| formula | space group | system | experimental value | method | result |
|---|---|---|---|---|---|
| TaTi2C2Si | P-6m2 | +1.6% strain along the [11-20] axis, no transverse cell relaxation | - | LAK | density of states within about 0.4 eV of the Fermi level 0.349 states/eV per atom |
| B6N5P | R3 | -3.6% biaxial strain in the (0001) plane, other dimensions held | - | PET-OMat-S (machine-learned potential) | energy relative to the unstrained cell 52.69 meV/atom; mean in-plane stress, positive in tension -36.81 GPa |
| CoPt4Ni3Si8 | Pm | - | - | PET-OMat-S (machine-learned potential) | volume 13.7 Å³/atom |
| nitratine (NaNO3) | R-3c | biaxially strained by +0.75% in the (0001) plane | unstrained NaNO3 (R-3c): volume = 12.48 Å³/atom (293 K, diffraction) | PBE+D3(BJ) | volume 12.6 Å³/atom |